When Hf₅Zn₄Al in No. 123 is calculated with PBEsol+SOC, the V/N is 17.4 Å3/atom.

When SiSn in No. 186 (+2% biaxial strain in the (0001) plane) is calculated with DFT (PBEsol), the V/N is 27.7 Å3/atom.

When HfZr₃GeO₁₀ in No. 160 is calculated with SevenNet-0 (machine-learned potential), the V/N is 10.9 Å3/atom.

When In₂B₂Al₃As₇ in No. 160 (-2% biaxial strain in the (0001) plane) is calculated with PET-OMat-S (machine-learned potential), the V/N is 21.8 Å3/atom.

When C₇H₇N₅O₂S in No. 2 (at 3 GPa) is calculated with r²SCAN+D3(BJ), the V/N is 9.0 Å3/atom. Experimentally, C7H7N5O2S (P-1) at ambient pressure has a volume of 10.99 Å³/atom (296 K, diffraction).

When HgIn₄As₄S in No. 160 is calculated with MACE-MPA-0+D3(BJ) (machine-learned potential), the V/N is 28.4 Å3/atom.

When MoRu₂Ni in No. 123 is calculated with MACE-MPA-0 (machine-learned potential), the V/N is 13.5 Å3/atom.

We ran DFT (PBEsol) on SrPdAuAsSb in No. 129 and found that its V/N is 22.3 Å3/atom.

We ran r2SCAN meta-GGA on LaNiGa₃ in No. 107 and found that its V/N is 18.7 Å3/atom.

When Li₄ZrS₄ in No. 121 is calculated with SevenNet-0 (machine-learned potential), the V/N is 22.5 Å3/atom.

When CdZrF₆ in No. 163 (-1% biaxial strain in the (0001) plane) is calculated with HSE06 hybrid DFT, the V/N is 17.0 Å3/atom.

When La₃AlO₆ in No. 148 (at 9 GPa) is calculated with r2SCAN meta-GGA, the V/N is 13.3 Å3/atom.

We ran PET-OMat-S (machine-learned potential) on ZrTaV₂GeSi in No. 6 and found that its V/N is 15.8 Å3/atom.

When Zr₃Au₂In in No. 123 (-1% uniaxial strain along [001]) is calculated with DFT (PBEsol), the V/N is 19.7 Å3/atom.

When Ba₃SrNb₂O₉ in No. 164 is calculated with r²SCAN+rVV10, the V/N is 15.7 Å3/atom. As measured, Ba3SrNb2O9 (P63/mmc) has a volume of 16.33 Å³/atom (diffraction).

We ran DFT (PBEsol) on Zn₂SnSiW₂O₁₂ in No. 147 and found that its V/N is 10.3 Å3/atom.